First-principles data

Mg4La4N4SO3 (Cm) | MACE-MPA-0 (machine-learned potential) | V/N: 17.8 Å^3/atom
rock-salt TaC (Fm-3m) | PET-MAD-S 1.6 (machine-learned potential) | V/N: 11.1 Å^3/atom; vs experiment: volume = 11.04 Å³/atom (diffraction)
LiTiRhPb (F-43m) | PBEsol+SOC | V/N: 15.7 Å^3/atom
HfZr2S2Te3Se (Cm) | rVV10 | V/N: 28.2 Å^3/atom
Sn2Ge3STe4 (Cm) | GGA-PBEsol | V/N: 27.6 Å^3/atom
BaSrCaAg3O6 (Cm) | GGA-PBEsol | V/N: 14.8 Å^3/atom
Ca3MgIn4 (P4/mmm) | GGA-PBEsol | V/N: 26.0 Å^3/atom
Ca2MgPd2 (Immm) | SevenNet-l3i5 (machine-learned potential) | V/N: 23.2 Å^3/atom
polonium (Pm-3m) | MS-B86bl | V/N: 36.2 Å^3/atom; vs experiment: volume = 37.43 Å³/atom (283 K, diffraction)
TiAl3Cu12 (Fmm2) | EAM (force field) (remark: doubtful: it relaxed to a cell whose proportions differ from the given one's by over 8%) | V/N: 13.3 Å^3/atom
CdHg2S3 (I-4m2) | r²SCAN | V/N: 25.8 Å^3/atom
GeSiC (I-4m2) | r²SCAN+D3(BJ) | V/N: 13.8 Å^3/atom